ErTl3 (Pm-3m): theory against experiment

### Volume
| source | value | notes |
|---|---|---|
| GGA-PBE | 27.01 Å³/atom | calculated |
| PBEsol+U | 26.38 Å³/atom | calculated |
| MACE-MPA-0 (machine-learned potential) | 26.95 Å³/atom | calculated |
| GGA-PBEsol | 26.02 Å³/atom | calculated |
| r²SCAN | 26.03 Å³/atom | calculated |
| expt. | 25.32 Å³/atom | diffraction |

### Lattice constant a
| source | value | notes |
|---|---|---|
| GGA-PBEsol | 4.704 Å | calculated |
| expt. | 4.659 Å | ordered Cu3Au type |
| expt. | 4.661 Å | diffraction |